First-principles data

cubic KSrWNbO6 (F-43m) | TPSS (remark: doubtful: it includes the strain energy of another functional's geometry) | ΔH_f -2.47 eV per atom
rhombohedral Zn4SeTe3 (R3m) | DFT-PBE | directional harmonic mean hole mass ⟨1/m_h*⟩⁻¹ 0.165 m_0
Mg2SnSiO6 (Cc) | HSE06@PBE | computed electronic band gap 3.97 eV
monoclinic nickel tin niobium oxide (NiSnNb2O8) (C2/m), +1% biaxial strain in the (001) plane | PBE+U | computed electronic band gap 2.95 eV
hexagonal molybdenum chromium sulfide (MoCrS4) (P-6m2), +2.4% biaxial strain in the (0001) plane, other dimensions held | PBE+D3(BJ) | mean nearest-neighbor separation 2.361 Å | smallest first-neighbour distance of molybdenum 2.403 Å | maximum first-shell bond length around molybdenum 2.403 Å
α-germanium selenide | DFT (LDA) | volume 21.4 Å^3/atom; vs experimental value: volume = 22.91 Å³/atom (diffraction)
hexagonal Cu2TeSe (P-6m2) | revTPSS (remark: doubtful: it includes the strain energy of another functional's geometry) | ΔH_f 0.02 eV per atom
GaN (gallium nitride), +3% biaxial strain in the (0001) plane, other dimensions held | PET-OMAD-S (machine-learned potential) | elastic strain energy 26.76 meV per atom | mean in-plane stress (negative in compression) 11.70 GPa
trigonal TaWSe2Te2 (P3m1), -0.75% biaxial strain in the (0001) plane | PBE+D3(BJ) | elastic strain energy 1.053 meV per atom | mean in-plane stress (negative in compression) -0.949 GPa
cubic SrNbO3 | DFT-PBE | volume 13.3 Å^3/atom; vs experimental value: SrNbO3 (Pnma): volume = 13.07 Å³/atom (diffraction)
Sr2HfTiO6 (Amm2) | DFT-PBEsol (remark: doubtful) | directional harmonic mean hole mass ⟨1/m_h*⟩⁻¹ 1.341 m_0
orthorhombic In8N7As (Fmm2) | DFT-PBEsol | ρ 6.777 g/cm^3 | mean nearest-neighbor separation 2.186 Å | unit cell dimension a 7.230 Å | b-axis length 14.54 Å | c 10.18 Å | avg. NN distance at the N site (4 neighbors) 2.180 Å
trigonal Pb3C2Ge (P3m1), at 1 GPa | PBEsol+SOC | electronic density of states near the Fermi level (within about 0.4 eV) 0.250 states/eV per atom
tetragonal intermetallic Fe2PtCo9 (P4/mmm) | WC | magnetization M 1.57 μB per atom
rhombohedral aluminum vanadium germanide (AlVGe2) (R3m) | DFT-PBEsol (remark: doubtful) | electronic density of states near the Fermi level (within about 0.2 eV) 0.672 states/eV per atom
ZrPtGe2 (Pmn21), +2.4% biaxial strain in the (010) plane | DFT-PBEsol | electronic density of states near the Fermi level (within about 0.2 eV) 0.402 states/eV per atom | elastic strain energy 11.43 meV per atom | mean in-plane stress (negative in compression) 4.470 GPa